First-principles data

As measured, BP (F-43m) at ambient pressure has a bulk modulus of 173 GPa. PET-OMAD-S (machine-learned potential) predicts that zinc-blende BP [F-43m] (at 10 GPa) has a bulk modulus of 198 GPa. DFT (PBEsol) gives GaF3 [R-3c] a C33 of 132.7 GPa, a C44 of 66.42 GPa, a Poisson's ratio (Hill) of 0.087, a polycrystalline longitudinal sound velocity of 4.729 km s⁻¹, a transverse elastic wave velocity in the polycrystal of 3.180 km s⁻¹ and a Debye temperature from elastic constants of 455.2 K. DFT (PBEsol) gives LiTaF₆ [R3̄] a volume of 14.7 Å³/atom. In experiments on V3Si (Pm-3n) at ambient pressure, the volume is 13.15 Å³/atom (diffraction). DFT (PBE) predicts that cubic V₃Si (external pressure of 12 GPa) has a volume of 12.3 Å³/atom. Measurements on Na2MoO4 (Fd-3m) find a highest zone-centre phonon of 888 cm⁻¹ (cubic spinel, powder, 300 K, Raman spectroscopy). PET-OMAD-S (machine-learned potential) predicts that cubic Na₂MoO₄ (remark: without LO-TO splitting) has a highest Γ-point phonon frequency of 884 cm⁻¹. PET-OMat-S (machine-learned potential) predicts that CuAu-ordered GaAlN2 [P-4m2] (+0.8% biaxial strain in the (001) plane) has a volume of 11.3 Å³/atom. DFT (PBEsol) gives MgZn₂Se₃ [I4̄m2] an electron effective mass m* of 0.12 m_0. DFT (PBEsol) predicts that ordered Al₀.₇₅In₀.₂₅P [P4̄3m] has a ρ of 3.083 g/cm³, a mean nearest-neighbor separation of 2.393 Å, a unit cell dimension a of 5.563 Å, an average distance from In to its 4 nearest neighbors of 2.512 Å and an average distance from Al to its 4 nearest neighbors of 2.376 Å. PET-OMAD-S (machine-learned potential) gives B2 ScCu [Pm-3m] a Poisson's ratio (Hill) of 0.304, a polycrystalline longitudinal sound velocity of 5.152 km s⁻¹, a transverse elastic wave velocity in the polycrystal of 2.734 km s⁻¹ and a Debye temperature from elastic constants of 357.1 K. As measured, MoB (I41/amd) has a bulk modulus of 311 GPa (powder, angle-dispersive X-ray diffraction in a diamond anvil cell). DFT (PBEsol) predicts that MoB [P6̄m2] has a bulk modulus of 275 GPa. As measured, unstrained AlAs (F-43m) has a thermal conductivity of 91 W/(m K) (300 K, handbook value). As measured, unstrained AlAs (sphalerite, F-43m) has a thermal conductivity of 84 W/(m K) (300 K). PET-MAD-S 1.6+D3(BJ) (machine-learned potential) gives zinc-blende AlAs [F-43m] (-1% biaxial strain in the (111) plane) a Tr(κL)/3 at 300 K of 90.48 W m⁻¹ K⁻¹, a lattice thermal conductivity perpendicular to the c axis at 300 K of 89.91 W m⁻¹ K⁻¹, a lattice thermal conductivity in the c direction at 300 K of 91.63 W m⁻¹ K⁻¹ and a mean phonon thermal conductivity κph at 300 K, excluding phonon-isotope scattering of 90.48 W m⁻¹ K⁻¹. DFT-LDA predicts that VTa₂C₃ [P3̄m1] (remark: doubtful: it includes the strain energy of another functional's geometry) has a ΔHf of -0.59 eV per atom. DFT (PBE) predicts that AlMo₃ [P4/mmm] has a minimum optical phonon frequency ω_min at the Γ point (imaginary modes negative) of 148.6 cm⁻¹. GLLB-SC predicts that AlBAs2 [R3m] has a theoretical direct band gap of 0.908 eV. In the lab, BN (P63mc) shows a formation enthalpy of -262 kJ/mol (w-BN (wurtzitic), 298 K, derived from measured w-BN to h-BN transformation enthalpy, differential scanning calorimetry). DFT (PBEsol) gives w-BN a ΔHf of -1.37 eV per atom. DFT (PBEsol) gives rock-salt YAs [Fm-3m] (remark: doubtful) a room-temperature resistivity of 20.2 μΩ-cm. DFT (PBEsol) gives cubic Laves phase YRh₂ a room-temperature resistivity of 25.1 μΩ-cm. As measured, unstrained Li3Sb (Fm-3m) has a volume of 17.64 Å³/atom (diffraction). revTPSS gives β-Li₃Sb (uniaxial strain ε = -0.5% along [111]) a volume of 17.0 Å³/atom. optB88-vdW gives HfWMoC₂ [R3m] (remark: doubtful: it includes the strain energy of another functional's geometry) a ΔHf of -0.25 eV per atom. PET-MAD-S 1.6 (machine-learned potential) gives HfZrNb₂N₄ [I4̄m2] (remark: without LO-TO splitting) a highest Γ-point phonon frequency of 502 cm⁻¹. In the lab, RbH (Fm-3m) shows a volume of 27.35 Å³/atom (298 K, diffraction). r2SCAN+D3(BJ) gives rock-salt RbH [Fm3̄m] a volume of 26.2 Å³/atom. Experiment gives unstrained MgO (Fm-3m) a band gap of 7.6 eV. GW (G0W0@PBE) gives rock-salt MgO (shear strain of +4.5% between the [001] and [110] directions) a theoretical bandgap energy of 6.95 eV. DFT (PBE) gives ordered Ge₀.₅Si₀.₅C [P4̄m2] ((100) biaxial strain, ε = +1%) a theoretical direct band gap of 1.832 eV. In experiments on K3Sb (Fm-3m), the band gap is 1.4 eV (cubic, p-type). r2SCAN meta-GGA predicts that cubic K₃Sb [Fm3̄m] has a theoretical direct band gap of 1.328 eV.